First-principles data

## cadmium indium selenide (P-42m), -3.6% uniaxial strain parallel to [100]
DFT (PBEsol) results
energy relative to the unstrained cell: 2.631 meV/atom
uniaxial stress, positive in tension: -0.757 GPa

## VMo3S7Se (P3m1), ε_biax = -1.5% in the (0001) plane
DFT (LDA) results
remark: doubtful
volume: 16.5 Å³ per atom

## NbTi2Ge6 (C222)
DFT (PBE) results
density of states within about 0.2 eV of the Fermi level: 0.352 states/eV per atom

## InAlO3 (R32)
DFT (PBEsol) results
bulk modulus: 201 GPa

## lithium iodide (Fm-3m), ε_biax = -3% in the (001) plane
MACE-MPA-0+D3(BJ) (machine-learned potential) results
energy relative to the unstrained cell: 7.733 meV/atom
mean in-plane stress, positive in tension: -1.753 GPa

## Al2PBi (R-3m), ε_biax = +2.4% in the (0001) plane
r2SCAN+SOC results
density of states at the Fermi level: 0.386 states/eV per atom
mean Fermi velocity: 8.713 10⁵ m/s

## Ge3Si3N8 (P-6), ε_biax = +2.4% in the (11-20) plane
PBE0@PBE results
calculated smallest direct gap: 4.786 eV

## TiHfSr2O6 (Amm2), ε_biax = -2.4% in the (001) plane, all other strains zero
MACE-MPA-0+D3(BJ) (machine-learned potential) results
energy relative to the unstrained cell: 19.47 meV/atom
mean in-plane stress, positive in tension: -10.51 GPa

## TaHfSe4 (C2/m), ε_biax = -3% in the (001) plane
PBE+D3(BJ) results
lattice constant a: 13.24 Å
lattice constant b: 3.453 Å
lattice constant c: 6.239 Å
density: 8.715 g/cm³
mean distance to the nearest neighbour: 2.602 Å
shortest distance from Hf to its first shell of neighbours: 2.631 Å

## rhombohedral antimony
DFT (LDA) results
volume: 29.8 Å³ per atom
expt.: volume 30.14 Å³/atom (diffraction)

## Al2AsSb (R3m), +0.8% biaxial strain in the (10-10) plane
DFT (PBEsol) results
energy relative to the unstrained cell: 1.198 meV/atom
mean in-plane stress, positive in tension: 0.949 GPa

## Sr5Ni17Ge8 (Amm2)
DFT (PBE) results
formation energy: -0.38 eV per atom

## PdCoSi2 (Pmn21)
MACE-MPA-0 (machine-learned potential) results
remark: without LO-TO splitting
highest zone-center phonon frequency: 378 cm⁻¹

## W2AlN3 (Immm), at 16 GPa
DFT (PBEsol) results
volume: 9.0 Å³ per atom

## Ti3HfSi3Ge (Pm), ε_biax = -1.6% in the (010) plane
PET-OMAD-S (machine-learned potential) results
energy relative to the unstrained cell: 6.571 meV/atom
mean in-plane stress, positive in tension: -4.545 GPa

## CoSiH3 (Cmcm), at 4 GPa
optB88-vdW results
density of states within about 0.2 eV of the Fermi level: 0.118 states/eV per atom

## CSi5 (Cmc21)
GFN1-xTB (tight binding) results
volume: 19.4 Å³ per atom

## HfTa2N3 (P-6)
DFT (LDA) results
formation energy: -1.73 eV per atom

## GaSc2N3 (P63/mmc)
HSE03 results
calculated smallest direct gap: 2.406 eV

## AlTaO4 (Cmmm), at 9 GPa
DFT (PBEsol) results
lowest optical phonon at the zone centre (negative if imaginary): 120.1 cm⁻¹

## MoSSe (P-6m2), ε_biax = +3% in the (0001) plane
GFN1-xTB (tight binding) results
remark: doubtful: it relaxed to a cell whose proportions differ from the given one's by over 8%
volume: 20.0 Å³ per atom

## Nb4HfN5 (Immm)
CHGNet 0.3.0 (machine-learned potential) results
volume: 11.2 Å³ per atom

## cubic lead titanate (Pm-3m)
DFT (PBE) results
hole mass (harmonic mean over directions): 0.426 m_e

## ZrWCu6 (Pmm2)
PW91 results
density of states within about 0.2 eV of the Fermi level: 0.381 states/eV per atom